formula  symmetry  case  observed  method  remark  result
KCaAs  P4/nmm, tetragonal  (100) surface plane, 12.7 Å film  -  DFT (LDA)  doubtful: it includes the strain energy of another functional's geometry  surface energy γ 0.55 J m⁻²
Co5Ge3  P63/mcm  (10-11) surface, 9.3 Å film  -  r2SCAN+rVV10  -  net magnetic moment μ 0.79 Bohr magnetons per atom
TiCr₂  Fd3̄m, cubic  Be_{Cr} defect, 1 in 16  -  BEEF-vdW  -  electronic DOS in a window of about ±0.4 eV centered on the Fermi energy 0.876 states/eV per atom
NbNiCuAl  F4̄3m, cubic  (110) surface plane, 10.6 Å film  -  DFT-HSE06  -  electronic DOS in a window of about ±0.2 eV centered on the Fermi energy 0.264 states/eV per atom
BaSiTe3  P-1  (100) surface, 16.9 Å film  -  DFT-r2SCAN  -  mean nearest-neighbor separation 2.701 Å; extent of the slab's atomic coordinates along the surface normal 14.88 Å; shortest interatomic distance 2.465 Å
Co₃Sn₇  Im3̄m, cubic  Sb_{Sn} defect (7-fold site), 1 in 28  -  DFT-PBEsol  -  energy of substitution 0.26 eV
anti-ReO3-type sodium nitride  -  neutral V_{Na} defect, 32-atom cell  -  DFT (LDA)  -  electronic DOS in a window of about ±0.4 eV centered on the Fermi energy 0.729 states/eV per atom
ScInS₃  -  La_{Sc} defect in a sheet, 1 in 4  -  HSE12s  -  calculated maximum bandgap in the neighbourhood of the Fermi energy 3.154 eV; calculated HOMO-LUMO gap 3.154 eV
BiGaO₃  Pcca, orthorhombic  -  -  DSH  -  calculated maximum bandgap in the neighbourhood of the Fermi energy 3.845 eV; calculated HOMO-LUMO gap 3.845 eV
W₅Mo₅Ge₆  P1, triclinic  neutral W_{Mo} defect (6-fold site), 32-atom cell, from the pure elements  -  DFT-PBEsol  -  formation energy 0.44 eV
SrRuFeO6  P312  (11-20) surface, 5.0 Å film  -  DFT-HSE06  -  net magnetic moment μ 0.44 Bohr magnetons per atom
Ru₄IrPtNi₂Al₈  Fmm2, orthorhombic  -  -  DFT-r2SCAN  -  density ρ 8.950 g/cc; mean nearest-neighbor separation 2.530 Å; unit cell dimension a 6.081 Å; cell parameter along the b axis 8.266 Å; c-axis lattice parameter 16.61 Å; mean Pt–neighbor distance (14 nearest neighbors) 2.748 Å
CaNi2O5  Pmmn  (100) surface, 8.9 Å film  -  r2SCAN+rVV10  doubtful: it includes the strain energy of another functional's geometry  surface energy γ 0.96 J m⁻²
Ru₇B₃  P6₃mc, hexagonal  -  -  DFT-r2SCAN  -  electronic DOS in a window of about ±0.4 eV centered on the Fermi energy 0.818 states/eV per atom
Pd10ZnAg  C2/m  -  -  DFT-r2SCAN  -  mean Zn–neighbor distance (12 nearest neighbors) 2.736 Å; mean Ag–neighbor distance (12 nearest neighbors) 2.795 Å
In₃As₂P  Cmc2₁, orthorhombic  -  -  DFT-r2SCAN  -  E_f -0.38 eV/atom
Ba₂Au₅Ga  I4mm, tetragonal  -  -  DFT-PBEsol  -  electronic DOS in a window of about ±0.2 eV centered on the Fermi energy 0.387 states/eV per atom
Sr₃Ag₂  R3̄, rhombohedral  neutral V_{Ag} defect, 30-atom cell  -  DFT-HSE06  -  electronic DOS in a window of about ±0.4 eV centered on the Fermi energy 0.646 states/eV per atom
Sc2BiO  P4/nmm  (100) surface, 10.5 Å film  -  DFT-HSE06  -  electronic DOS in a window of about ±0.2 eV centered on the Fermi energy 0.395 states/eV per atom
calcium zirconate  R3̄, rhombohedral  -  CaZrO3 (Pm-3m): volume = 12.99 Å³/atom (diffraction)  DFT-PBEsol  -  volume 13.4 Å3/atom
ZrPd2In  Fm-3m  (110) surface, 9.2 Å film  -  DFT-r2SCAN  -  WF 3.94 eV
Cu₂SiSe₄  I4̄2m, tetragonal  (101) surface plane, 9.5 Å film  -  WC  doubtful: it includes the strain energy of another functional's geometry  surface energy γ 0.38 J m⁻²
Cs2CuBrCl6  I4/mmm  -  -  DD-RSH-CAM  -  calculated energy gap 1.80 eV
Hf2ZrRu3Ge2Si  Amm2  -  -  r2SCAN+SOC  doubtful: the cell and its end members may not have kept one structure  energy relative to the composition-weighted average of Hf₃Ru₃Ge₂Si and Zr₃Ru₃Ge₂Si in their P6̄2m forms 0.325 meV per atom
SnSiO₄  Cmmm, orthorhombic  Al_{Si} defect, 1 in 4  -  DFT-r2SCAN  -  unit cell dimension a 6.310 Å; cell parameter along the b axis 6.442 Å; c-axis lattice parameter 2.968 Å; doped-site bond distance d_avg, averaged over the 6 nearest neighbours 1.931 Å; atomic volume change ΔΩ/Ω_0 2.054 %
Ti3ZnAl  Cmcm  -  -  DFT-r2SCAN  -  E_f -0.28 eV/atom
Mg₃GaAlN₄  Cc, monoclinic  neutral Ga_{Al} defect, 36-atom cell  -  DFT (LDA)  -  calculated maximum bandgap in the neighbourhood of the Fermi energy 2.121 eV; calculated HOMO-LUMO gap 2.121 eV
Ir3Te8  R-3  I substituting for Te (4-fold site), 1 in 32  -  optB88-vdW  -  electronic DOS in a window of about ±0.4 eV centered on the Fermi energy 0.278 states/eV per atom
YInO3  P63cm  Pt substituting for In, 1 in 6  -  DFT-PBEsol  -  energy of substitution 4.22 eV
Sc₆TeSe  Amm2, orthorhombic  -  -  DFT-r2SCAN  -  speed of sound (shear waves, polycrystal) 3.029 km s⁻¹; elastic Debye temperature θ_D 355.2 K
germanium diselenide  I4̄2d, tetragonal  I_{Se} defect, 1 in 32  -  PET-OMat-S (machine-learned potential)  -  energy of substitution 0.46 eV
RuPt  P4/nmm  -  -  PBEsol+DMFT  -  maximum long-time d-shell magnetic moment in the paramagnetic phase 0.131 Bohr magnetons; largest instantaneous d-shell magnetic moment 1.593 Bohr magnetons; quasiparticle mass renormalisation 1.134